According to PBE, the Nb<sub>2</sub>TaC<sub>3</sub>(10-10) surface (P-3m1) (film thickness 11.0 Å) has a calculated E<sub>gap</sub> of 0.00 eV.
At the PBE0 level, the (11-20) surface of Zn5S2Te3 (R3m) (8.2 Å film) shows a calculated E<sub>gap</sub> of 3.49 eV.
Measurements on SnSe (alpha phase monolayer, staggered black-phosphorus type, Pnma) find a band gap of 2.12 eV (monolayer, film, 4.2 K, scanning tunneling spectroscopy). At the HSE06 level, a freestanding sheet of alpha-SnSe (Pnma) (number of layers: 1) (remark: doubtful: the step to a band edge, which was taken from another method's bands, may not hold here) shows a calculated E<sub>gap</sub> of 1.39 eV.
Experimentally, In0.5Ga0.5P (phase not stated) has a band gap of 1.83 eV (p-type). At the AM05 level, the ordered In<sub>0.5</sub>Ga<sub>0.5</sub>P(11-20) surface (P3m1) (film thickness 6.1 Å) shows a calculated E<sub>gap</sub> of 1.13 eV.
Experimentally, BaS (Fm-3m) has a band gap of 3.78 eV. According to HSE06, B1 BaS has a calculated E<sub>gap</sub> of 3.00 eV.
In experiments on bulk SiO2 (quartz, P3121), the band gap is 9.0 eV (approximate). According to HSEsol, a (110)-oriented surface of orthorhombic tridymite (SiO<sub>2</sub>) (C222<sub>1</sub>) (film thickness 13.1 Å) has a calculated E<sub>gap</sub> of 3.17 eV.
As measured, bulk PbS (galena, Fm-3m) has a band gap of 0.4 eV. At the r²SCAN level, a (001)-oriented surface of galena (PbS) (film thickness 9.0 Å) shows a calculated E<sub>gap</sub> of 1.26 eV.
At the PBE+D3 level, BiSbS<sub>3</sub> (Cm) shows a calculated E<sub>gap</sub> of 0.61 eV.
According to HSE03, ordered Zn<sub>0.5</sub>Cd<sub>0.5</sub>P<sub>2</sub> (F222) has a calculated E<sub>gap</sub> of 1.52 eV.
According to HSEsol, ordered Sn<sub>0.25</sub>Si<sub>0.75</sub> (P3m1) has a calculated E<sub>gap</sub> of 0.45 eV.
At the vdW-DF2 level, the MnSiSb<sub>2</sub>(11-20) surface (P3m1) (film thickness 5.9 Å) (remark: doubtful: so small a gap may close between the k-points) shows a calculated E<sub>gap</sub> of 0.07 eV.
At the r²SCAN level, Hf<sub>5</sub>N<sub>5</sub>SO (Cm) shows a calculated E<sub>gap</sub> of 0.00 eV.
At the WC level, In4GaSb3As2 (Cm) shows a calculated E<sub>gap</sub> of 0.00 eV.
When bulk HfO2 (phase not stated) is measured, the band gap is 5.6 eV. According to HSE06@PBE, the (100) surface of HfO2 (P42/nmc) (7.1 Å film) has a calculated E<sub>gap</sub> of 5.59 eV.
At the HSE06 level, the (010) surface of Sc2TaNbO8 (Cmmm) (10.4 Å film) shows a calculated E<sub>gap</sub> of 3.44 eV.
At the HSE06@PBE level, ordered Mg<sub>0.5</sub>Zn<sub>0.25</sub>Cd<sub>0.25</sub>SnO<sub>3</sub> (Pm) shows a calculated E<sub>gap</sub> of 2.88 eV.
When bulk ScN (Fm-3m) is measured, the band gap is 0.9 eV. According to optB88-vdW, the rock-salt ScN(001) surface (film thickness 9.0 Å) (remark: doubtful: the gap is so narrow that the bands may be crossed or inverted) has a calculated E<sub>gap</sub> of 0.12 eV.
According to GW (G0W0 from PBE), TiZrPbSnO<sub>6</sub> (Pmm2) has a calculated E<sub>gap</sub> of 2.79 eV.
At the PBE level, the PtIrSi<sub>2</sub>(001) surface (P2<sub>1</sub>/m) (film thickness 6.1 Å) shows a calculated E<sub>gap</sub> of 0.00 eV.
At the PBEsol level, a thin film exposing the (110) face of SrF<sub>2</sub> (thickness of about 8 Å, with substitution of the outermost Sr by Pb) shows a calculated E<sub>gap</sub> of 4.39 eV.
Measurements on WS2 (P63/mmc) find an optical gap of 1.98 eV (nanostructure, 1 layer, room-temperature photoluminescence). At the LDA (VWN) level, a freestanding sheet of tungstenite (WS<sub>2</sub>) (P6<sub>3</sub>/mmc) (4L) shows a calculated E<sub>gap</sub> of 1.08 eV.
As measured, BN (P-6m2) has an optical gap of 5.83 eV (film, 1 layer, UV-vis absorption). According to HSE06, a freestanding sheet of BN (P-6m2) (2L) has a calculated E<sub>gap</sub> of 5.72 eV.
At the r2SCAN+rVV10 level, the (110) surface of Hg2SeTe (Pmc21) (7.8 Å film) shows a calculated E<sub>gap</sub> of 0.84 eV.
According to HSE06@PBE, the (11-20) surface of GaAlAsSb (R3m) (6.3 Å film) has a calculated E<sub>gap</sub> of 0.66 eV.
At the PBEsol level, the (110) surface of Cs2PtH3F3 (Fmm2) (6.2 Å film) shows a calculated E<sub>gap</sub> of 2.70 eV.
At the optB86b-vdW+U level, Ti2BiAlO6 (R3) shows a calculated E<sub>gap</sub> of 0.00 eV.
According to vdW-DF-C09, BaSbCl (Cc) (remark: doubtful: it relaxed to a cell whose proportions differ from the given one's by over 8%) has a calculated E<sub>gap</sub> of 0.00 eV.
According to HSE06@PBE, a freestanding sheet of ordered BiSbS<sub>0.5</sub>Te<sub>2.5</sub> (Pm) (3L) has a calculated E<sub>gap</sub> of 0.60 eV.
According to r²SCAN, ordered Mg<sub>0.75</sub>Zn<sub>0.25</sub>GeO<sub>3</sub> (C2) has a calculated E<sub>gap</sub> of 3.04 eV.
According to PBE, the BiAgS(010) surface (Pnma) (film thickness 4.4 Å) has a calculated E<sub>gap</sub> of 0.49 eV.
According to LDA, GeSc<sub>2</sub>Te<sub>4</sub> (I-4m2) has a calculated E<sub>gap</sub> of 0.00 eV.
According to PBEsol, a (110) film of Si2N2O (about 9 Å thick, with As for the outermost N) has a calculated E<sub>gap</sub> of 0.87 eV.